{"formula": "PbTa2O6", "sg": "P-31m", "xc": "PET-OMAD-S (machine-learned potential)", "shear modulus (VRH average) [GPa]": 41.90, "VRH Young's modulus [GPa]": 110.0, "elastic constant C11 [GPa]": 227.3, "elastic constant C12 [GPa]": 120.7, "elastic constant C13 [GPa]": 56.66, "elastic constant C33 [GPa]": 91.05}
{"formula": "AlB2-type scandium diboride", "sg": "P6/mmm, no. 191", "xc": "r2SCAN", "volume per atom [A^3/atom]": 10.1, "measured": "volume = 10.08 Å³/atom (diffraction)"}
{"formula": "cubic aluminum antimonide", "xc": "LDA", "CBM effective mass [mₑ]": 0.34, "measured": "electron mass = 0.39 m_e (zincblende, X minimum)"}
{"formula": "c-boron arsenide", "case": "at 12 GPa", "xc": "LDA", "CBM effective mass [mₑ]": 0.29}
{"formula": "AlRhRuTa", "sg": "P4mm, no. 99", "xc": "r2SCAN+rVV10", "DOS within ~0.2 eV of EF [states/eV per atom]": 0.549, "mean carrier speed at the Fermi energy [10⁵ m/s]": 4.580}
{"formula": "AlCu", "sg": "Pm-3m, no. 221", "case": "on the lattice of NiAl", "xc": "PBEsol", "mean NN distance [angstrom]": 2.479, "⟨dNN⟩ (Cu site, 8-fold coordination) [angstrom]": 2.479}
{"formula": "Al₄As₃P", "sg": "P-43m, no. 215", "xc": "r2SCAN", "CBM effective mass [mₑ]": 0.30}
{"formula": "dicobalt phosphide (Co₂P)", "sg": "Fm-3m, no. 225", "case": "on the lattice of Ir2P", "xc": "PBEsol", "remark": "doubtful", "DOS within ~0.2 eV of EF [states/eV per atom]": 0.798}
{"formula": "AlAsInP", "sg": "P3m1, no. 156", "case": "+1.2% biaxial strain in the (0001) plane", "xc": "PBEsol", "volume per atom [A^3/atom]": 24.5}
{"formula": "Ge₃O₈Sn", "sg": "Immm, no. 71", "xc": "PBEsol", "volume per atom [A^3/atom]": 10.1}
{"formula": "NiAs-type CuSn", "case": "+2.4% biaxial strain in the (0001) plane", "xc": "SevenNet-l3i5 (machine-learned potential)", "volume per atom [A^3/atom]": 19.8, "measured": "unstrained CuSn (P63/mmc): volume = 19.33 Å³/atom (diffraction)"}
{"formula": "AgRuTiW", "sg": "P4mm, no. 99", "xc": "PBEsol", "bulk modulus B0 [GPa]": 183}
{"formula": "SrAg2Si2", "sg": "I4/mmm", "xc": "rev-vdW-DF2", "heat of formation [eV atom⁻¹]": -0.29}
{"formula": "zinc-blende InP", "sg": "F-43m", "case": "+1.5% biaxial strain in the (111) plane", "xc": "GFN1-xTB (tight binding)", "strain energy [meV/atom]": 4.460, "direction-averaged in-plane stress σip (positive for tension) [GPa]": 1.770}
{"formula": "Hg₂STe", "sg": "P-4m2, no. 115", "xc": "Stillinger-Weber (force field)", "mixing enthalpy with respect to F-43m HgTe and F-43m HgS [meV/atom]": 22.96}
{"formula": "cubic aluminum phosphide", "case": "-0.5% biaxial strain in the (001) plane", "xc": "PBEsol", "remark": "without LO-TO splitting", "highest phonon wavenumber at q = 0 (without LO–TO splitting) [cm-1]": 439, "measured": "unstrained AlP (zincblende, F-43m): zone-centre TO phonon = 54.5 meV"}